DFT results

[r2SCAN] ZnxSn1−xSe (x = 0.943) (space group F-43m), random solid solution: volume per atom = 23.3 Å³ per atom
[r²SCAN+rVV10] BiSb3Te3 (space group R-3m), random alloy: volume per atom = 32.9 Å³ per atom
[r2SCAN] Zr5C3N2 (space group R-3m): volume per atom = 12.7 Å³ per atom
[r2SCAN] Ni3P (space group I-4): volume per atom = 10.6 Å³ per atom [measured: volume = 10.98 Å³/atom (diffraction)]
[r2SCAN] W1−xCrx (x = 0.75) (space group Im-3m), random solid solution: volume per atom = 13.6 Å³ per atom
[r2SCAN] MgSixGe1−xP2 (x = 0.625) (space group I-42d), random solid solution: volume per atom = 21.3 Å³ per atom
[r2SCAN] Y0.733Sr0.267Ge (space group Cmcm), random alloy: volume per atom = 24.1 Å³ per atom
[r2SCAN] Ag1−xHfx (x = 0.25) (space group P6_3/mmc), random solid solution: volume per atom = 18.3 Å³ per atom
[r²SCAN+rVV10] PtTeSe4 (space group C2/m): volume per atom = 24.8 Å³ per atom
[r2SCAN] Ti0.625V0.375O2 (space group Pbca), random alloy: volume per atom = 10.6 Å³ per atom
[r2SCAN] (VxNb1−x)2O5 (x = 0.75) (space group C2/c), random solid solution: volume per atom = 10.7 Å³ per atom
[r2SCAN] MgSixGe1−xP2 (x = 0.125) (space group I-42d), random solid solution: volume per atom = 21.9 Å³ per atom
[r2SCAN] LuBiRu2O7 (space group Fd-3m), random solid solution: volume per atom = 12.1 Å³ per atom
[r2SCAN] Ca3Gd4O9 (space group R3): volume per atom = 15.7 Å³ per atom
[r2SCAN] ZnTi4N2 (space group Cmcm): volume per atom = 12.3 Å³ per atom
[r²SCAN+rVV10] MoxCr1−xTe2 (x = 0.75) (space group P6_3/mmc), random solid solution: volume per atom = 25.8 Å³ per atom
[r2SCAN] Lu0.5Dy1.5O3 (space group Ia-3), random alloy: volume per atom = 14.6 Å³ per atom
[r2SCAN] Fe2Sr3O8 (space group C2/m): volume per atom = 13.7 Å³ per atom
[r2SCAN] Re2N (space group P6_3/mmc): volume per atom = 11.4 Å³ per atom
[r2SCAN] Ta2TiO6 (space group P4_2/mnm): volume per atom = 11.6 Å³ per atom
[r2SCAN] AuCu3-type In3Yb: volume per atom = 24.4 Å³ per atom [measured: volume = 24.51 Å³/atom (diffraction)]
[r2SCAN] LaLuxSc1−xO3 (x = 0.875) (space group Pnma), random solid solution: volume per atom = 14.5 Å³ per atom
[r2SCAN] NbLaBa2O6 (space group C2/m): volume per atom = 16.2 Å³ per atom [measured: volume = 16.10 Å³/atom (diffraction)]
[r²SCAN+rVV10] AgInxGa1−xTe2 (x = 0.65) (space group I-42d), random solid solution: volume per atom = 32.3 Å³ per atom
[r2SCAN] Zr(Ge1−xSix)2 (x = 0.75) (space group Cmcm), random solid solution: volume per atom = 17.1 Å³ per atom
[r²SCAN+rVV10] GexV1−xS (x = 0.938) (space group Pnma), random solid solution: volume per atom = 20.7 Å³ per atom
[r²SCAN+rVV10] PaCsCl14 (space group P1): volume per atom = 29.9 Å³ per atom
[r2SCAN] LiNbxTa1−xO3 (x = 0.25) (space group R3c), random solid solution: volume per atom = 10.5 Å³ per atom
[r2SCAN] ZnSn0.25Si0.75P2 (space group I-42d), random alloy: volume per atom = 19.8 Å³ per atom
[r2SCAN] Nb2TiO7 (space group Cm): volume per atom = 13.4 Å³ per atom
[r2SCAN] GdSr2O4 (space group Pbam): volume per atom = 16.1 Å³ per atom
[r²SCAN+rVV10] Re2Se3S (space group P-1): volume per atom = 20.4 Å³ per atom